Computed values

formula & symmetry & method & volume at 300 K with vibrations by PBEsol [Å³ per atom] & observed \\
\hline
PdAs2 & Pnnm & PBEsol, at 300 K with vibrations & 18.63 & PdAs2 (Pa-3): volume 17.87 Å³/atom (diffraction) \\
Ru$_2$YP$_2$ & I4/mmm, tetragonal & PBEsol, at 300 K with vibrations & 15.39 & - \\